Calculated properties

We ran PBEsol on a substitutional fluorine impurity at the oxygen site (F_{O}) (site 3 of 3) in Rb₂LiAsO₄ (Cmc2₁, orthorhombic) (1 in 24) (remark: doubtful: the cell isn't fully relaxed) and found that its net spin moment of the cell is 1 μB and its largest spin moment on one atom is 0.192 μB.
When a substitutional gallium impurity at the zinc site (Ga_{Zn}) in zinc titanium fluoride ZnTiF₆ (R3̄, rhombohedral) (1 in 4) is calculated with r2SCAN+D3(BJ)-ATM, the net spin moment of the cell is 1 μB and the largest spin moment on one atom is 0.266 μB.
When a neutral vacant zirconium site (Va_{Zr}) (next to 4 Cu and 3 P) in zirconium copper phosphide Zr₂CuP (Amm2, orthorhombic) (28-atom cell) is calculated with mTASK, the density of states within about 0.4 eV of the Fermi level is 0.524 states/eV per atom.
We ran r2SCAN+SOC on a (100)-oriented surface of Zr-Au-Al compound Zr₂AuAl₂ (P4/mbm, tetragonal) (13.1 Å film) (remark: doubtful: it includes the strain energy of another functional's geometry) and found that its surface energy is 1.90 J/m².
We ran r2SCAN+D3(BJ) on a sheet of BiSeI (P21/m) (1 layer) and found that its electron affinity is 4.40 eV. Experiment gives BiSeI (Pnma) an electron affinity of 4.1 eV (film, UPS ionisation energy minus the measured optical gap).
We ran r2SCAN on Ga3As2Sb (P31m) and found that its theoretical gap between filled and empty levels is 0.096 eV.
When a (101̄0)-oriented surface of hafnium silver antimonide Hf₆AgSb₂ (P6̄2m, hexagonal) (6.7 Å film) is calculated with HSE12s, the density of states within about 0.2 eV of the Fermi level is 1.043 states/eV per atom.
When a substitutional nitrogen impurity at the arsenic site (N_{As}) in Al₃PAsSb (C222, orthorhombic) (8.33% N) is calculated with mBEEF, the theoretical widest gap near the Fermi level is 1.248 eV and the theoretical gap between filled and empty levels is 1.248 eV.